* VTiO$_{4}$ (space group No. 20): r2SCANh ΔE$_{f}$ -3.01 eV atom⁻¹
* MgSr$_{2}$TeO$_{6}$(001) slab (space group No. 12): r2SCAN meta-GGA surface energy γ 1.42 J m⁻²
* Ba2MnO4 (space group I4/mmm): r2SCAN+U volume 14.6 A^3/atom
* C6O3N6 (space group P63/m): r2SCAN+D4 lattice energy 85.8 kJ mol⁻¹
* Fe$_{5}$Si$_{2}$B (space group No. 140): r2SCAN meta-GGA magnetic moment per atom 0.00 Bohr magnetons per atom
* B-tantalum pentoxide: r2SCAN meta-GGA G-modulus 78 GPa, Young's modulus E 197 GPa [observed: Ta2O5 (amorphous): Young's modulus = 140 GPa (film); Ta2O5 (phase not stated): shear modulus = 58 GPa (effective C44 of textured sputtered film, surface acoustic waves)]
* GeSiSe$_{3}$ (space group No. 12): optB86b-vdW ΔE$_{f}$ -0.29 eV atom⁻¹
* V$_{2}$In$_{2}$O$_{7}$ (space group No. 227): r2SCAN+U largest site-resolved magnetic moment 0.82 Bohr magnetons, magnetization 0.20 T, ferromagnetic stabilization energy relative to the lowest competing magnetic order 3 meV per magnetic atom
* Ni$_{2}$MgHoAs$_{2}$ (space group No. 164): r2SCAN meta-GGA ΔE$_{f}$ -0.82 eV atom⁻¹
* BiNaSe$_{2}$ (space group No. 166): r2SCAN+rVV10 ΔE$_{f}$ -0.86 eV atom⁻¹
* ordered AgIn$_{0.5}$Ga$_{0.5}$Te$_{2}$ (space group No. 82): derived from the RPA on the volume (on r2SCAN's orbitals) RPA mass density 5.94 g/cm³
* cubic AlLiK$_{2}$F$_{6}$: HSE06 hybrid DFT calculated bandgap energy 10.22 eV
* Sn$_{2}$Hg$_{3}$Ag$_{4}$Se$_{9}$ (space group No. 1): the Wannier-Mott model (on r2SCAN's masses and permittivity) (remark: by the Wannier-Mott model) calculated electron–hole binding energy counted in the optical gap E$_{opt}$ 0.02 eV
* VHfO$_{4}$ (space group No. 13): HSE06 hybrid DFT ΔE$_{f}$ -3.10 eV atom⁻¹
* SiPN$_{3}$(110) slab (space group No. 31): r2SCAN+rVV10 surface energy γ 1.50 J m⁻²
* HfNb2C3 (space group P-3m1): r2SCAN meta-GGA density ρ 9.52 g/cm³, decomposition energy ΔE$_{d}$ (compound minus competing phases) -3 meV atom⁻¹, atomisation energy per atom 7.81 eV atom⁻¹, density of states at the Fermi level 0.26 per eV per atom
* CaSi$_{7}$P$_{10}$ (space group No. 1): HSE06 hybrid DFT calculated bandgap energy 1.59 eV
* Li$_{2}$B$_{2}$Se$_{5}$ (space group No. 15): r2SCAN+rVV10 density ρ 4.34 g/cm³, decomposition energy ΔE$_{d}$ (compound minus competing phases) -26 meV atom⁻¹, atomisation energy per atom 3.88 eV atom⁻¹
* CoCaC$_{2}$ (space group No. 38): r2SCAN meta-GGA density ρ 4.06 g/cm³, decomposition energy ΔE$_{d}$ (compound minus competing phases) 57 meV atom⁻¹, atomisation energy per atom 5.63 eV atom⁻¹, density of states at the Fermi level 0.12 per eV per atom
* Rh$_{5}$FeSc$_{2}$B$_{2}$ (space group No. 127): r2SCAN meta-GGA volume 13.1 A^3/atom [observed: volume = 13.13 Å³/atom (diffraction)]
* fluorite calcium fluoride: r2SCAN meta-GGA ΔE$_{f}$ -4.25 eV atom⁻¹ [observed: formation enthalpy = -1228 kJ/mol, or -4.2425 eV/atom (fluorite, 298.15 K)]
* wurtz-stannite CdLi$_{2}$GeS$_{4}$(230) slab: r2SCAN+rVV10 surface energy γ 0.44 J m⁻²
* Zr3AlO (space group Cmcm): r2SCAN meta-GGA G-modulus 81 GPa, Young's modulus E 205 GPa
* PbIn$_{2}$Y (space group No. 123): r2SCAN meta-GGA G-modulus 22 GPa, Young's modulus E 58 GPa